Simulation summary

GFN1-xTB (tight binding) predicts that Ir11Ni (space group P-6m2) has a lowest zone-center optical phonon frequency (negative if imaginary) of 10.26 cm^-1. LAK predicts that SrInAl2As (space group P3m1, no. 156) has a calculated band gap Eg of 0.00 eV. vdW-DF predicts that In2PBi (space group R3m, no. 160) (-2.4% uniaxial strain parallel to [11-20]) has a cell volume per atom of 34.9 Å^3/atom. DFT-PBEsol predicts that NaMgNdHg (space group F-43m, no. 216) (remark: not the ground state) has a c12 of 27.75 GPa, a c44 of 22.66 GPa and a largest local magnetic moment (spin contribution) of 3.288 Bohr magnetons. DFT (LDA) gives α-PbO (space group P4/nmm, no. 129) (remark: without LO-TO splitting) an ω_max(Γ) of 434 cm^-1. DFT-PBEsol gives fluorite-type SrCl2 (space group Fm-3m) (started as Pbcn) a ΔE (vs. Pnnm phase) of -56.70 meV per atom. DFT-PBE gives SnGe2SeTe2 (space group P3m1, no. 156) ([0001]–[1-100] shear strain: +5.4%) a strain energy of 5.880 meV per atom and a τ_shear of 1.197 GPa. GW (G0W0 from PBE) gives PbBr2 (space group Cmce) (+1% biaxial strain in the (001) plane) a calculated band gap Eg of 3.68 eV. Experiment gives unstrained PbBr2 (Pnma) a band gap of 4.1 eV (8 K, two-photon excitation spectroscopy). DFT (LDA) gives TiCo6Ge6 (space group P6/mmm, no. 191) (-1% (11-20) biaxial strain) a mean density of states in a window of roughly ±0.4 eV centred on EF of 0.788 states/eV per atom. DFT-HSE06 predicts that PrBi2O4I (space group P4/mmm, no. 123) (pressure: 16 GPa) has a magnetization M of 0.25 Bohr magnetons per atom. MACE-MPA-0 (machine-learned potential) predicts that ZrTi3Se8 (space group P-4m2, no. 115) has a cell volume per atom of 24.7 Å^3/atom. SevenNet-l3i5 (machine-learned potential) gives Ag2Cu2Al3 (space group I4mm, no. 107) (remark: doubtful: it relaxed to a cell whose proportions differ from the given one's by over 8%) a lowest zone-center optical phonon frequency (negative if imaginary) of 59.59 cm^-1.